Computed values

We ran SevenNet-0 (machine-learned potential) on Mn4HgPb (P-6m2) (+2.4% biaxial strain in the (10-10) plane) and found that its energy relative to the unstrained cell is 5.917 meV/atom and its mean in-plane stress, positive in tension is 2.194 GPa.
When hcp Rh (P63/mmc) (at 4.5 GPa) is calculated with MEAM (force field), the volume is 13.5 Å³ per atom. When Rh (Fm-3m) at ambient pressure is measured, the volume is 13.75 Å³/atom (diffraction).
We ran r2SCAN on NbTa2HfC4 (Cm) and found that its volume is 11.4 Å³ per atom.
We ran PBEsol on GaTlSSe (R3m) and found that its lowest optical phonon at the zone centre (negative if imaginary) is 45.18 cm⁻¹.
We ran PET-MAD-S 1.6 (machine-learned potential) on Ti5Zr (P-6m2) ([11-20] axis strained uniaxially by +1%) and found that its volume is 18.5 Å³ per atom.
When AuIn4Sb5 (Cm) is calculated with PBE, the density is 5.980 g/cm³, the mean distance to the nearest neighbour is 2.801 Å, the lattice constant a is 15.47 Å, the lattice constant b is 4.682 Å, the lattice constant c is 11.36 Å and the β of the conventional cell is 121.4 °.
When Mo2W2Se5Te3 (P3m1) (+1.2% shear, axes [11-20] and [1-100]) is calculated with PET-OMat-S+D3(BJ) (machine-learned potential), the energy relative to the unstrained cell is 0.528 meV/atom and the shear stress is 0.671 GPa.
We ran PBEsol on FeTiO3 (Cmcm) (remark: doubtful: it includes the strain energy of another functional's geometry) and found that its formation energy is -2.15 eV per atom. Measurements on FeTiO3 (R-3) find a formation enthalpy of -1207.1 kJ/mol (298 K).
When W2Mo3N5 (P-6m2) (+0.8% biaxial strain in the (0001) plane) is calculated with PBEsol, the mean in-plane stress, positive in tension is 5.243 GPa.
We ran rVV10 on WMoTe4 (Pm) (+4.5% shear strain between [010] and [001]) and found that its theoretical band gap is 0.00 eV.
We ran r2SCAN on PdCa4O6 (R-3c) (biaxial ε∥ = -2.4%, (0001) plane) and found that its strain normal to the (0001) plane is 1.519 %.
We ran MACE-MPA-0 (machine-learned potential) on cubic perovskite strontium titanium trioxide ([110] axis strained uniaxially by +1.2%) and found that its volume is 12.3 Å³ per atom. In experiments on unstrained SrTiO3 (Pm-3m), the volume is 11.91 Å³/atom (diffraction).
When a sheet of CdBr2 (on the lattice of CdCl2) is calculated with revPBE+D3(BJ), the electron affinity is 3.45 eV.
We ran HSE06@PBE on ordered Hf0.75Zr0.25O2 (Pmm2) (biaxial ε∥ = +1.6%, (001) plane) and found that its theoretical smallest direct gap is 6.202 eV.
When α-gallium sesquioxide ((0001) in-plane biaxial strain of +1.6%, no out-of-plane cell relaxation) is calculated with HSE06@PBE, the theoretical band gap is 3.98 eV. In the lab, unstrained Ga2O3 (α, corundum, R-3c) shows a band gap of 5.1 eV.
We ran r2SCAN on Cu3Sn (P63/mmc) (-1.5% uniaxial strain along [1-100]) and found that its uniaxial stress, positive in tension is -1.093 GPa.
We ran r2SCAN on W3Ta2Ge5Si5 (Cm) (remark: doubtful: it includes the strain energy of another functional's geometry) and found that its formation energy is -0.14 eV per atom.
When NiCo2Se4 (Fd-3m) is calculated with PBEsol, the formation energy is -0.40 eV per atom.
When ordered Si0.25Ge0.75O2 (C2) (biaxial ε∥ = -1.6%, (010) plane) is calculated with HSE06@PBE, the theoretical band gap is 5.51 eV.
When GeSi2O6 (C2) ([100] axis strained by -3%, remaining dimensions unchanged) is calculated with PBE, the electron effective mass is 0.54 electron masses.
When sodium wolframate (Cmcm) is calculated with LDA, the volume is 14.2 Å³ per atom. In the lab, Na2WO4 (Fd-3m) shows a volume of 13.59 Å³/atom (298 K, diffraction).
When TiSi3O8 (R3m) is calculated with PBEsol, the volume is 18.8 Å³ per atom.
When PbGe5 (C2/m) ([100] axis strained uniaxially by +3%) is calculated with PBE (remark: doubtful), the energy relative to the unstrained cell is 5.401 meV/atom.
We ran PET-OMAD-S (machine-learned potential) on Hf3CN2 (P21/m) (biaxial ε∥ = -2%, (001) plane) and found that its energy relative to the unstrained cell is 14.33 meV/atom and its mean in-plane stress, positive in tension is -9.895 GPa.
We ran MACE-MPA-0 (machine-learned potential) on GaAuO2 (P4mm) (remark: doubtful: it includes the strain energy of another functional's geometry) and found that its formation energy is -0.50 eV per atom.
We ran PET-OMat-S (machine-learned potential) on Ga2InMn9 (P-62m) (biaxial ε∥ = -1%, (0001) plane) and found that its energy relative to the unstrained cell is 1.659 meV/atom and its mean in-plane stress, positive in tension is -2.141 GPa.
When Zr2LaKO6 (Pmm2) (at p = 2 GPa) is calculated with PBE, the volume is 14.3 Å³ per atom.
When NiFeO2 (P4/mmm) ((001) in-plane biaxial strain of -2.25%, no out-of-plane cell relaxation) is calculated with MACE-MPA-0 (machine-learned potential), the energy relative to the unstrained cell is 14.96 meV/atom and the mean in-plane stress, positive in tension is -10.96 GPa.
When orthorhombic tridymite (silicon(IV) oxide) (C2221) is calculated with PET-OMat-S (machine-learned potential), the volume is 15.6 Å³ per atom. In experiments on it, the volume is 15.08 Å³/atom (diffraction).
When MoSeTe (P-3m1) (biaxial ε∥ = +3%, (0001) plane) is calculated with HSE06@PBE, the theoretical band gap is 0.71 eV.
We ran LDA on Ni2RuGe6 (P-3m1) and found that its bulk modulus is 135 GPa.
When a nanosheet of ordered VTe1.5S0.5 is calculated with LDA (remark: doubtful), the work function is 5.04 eV.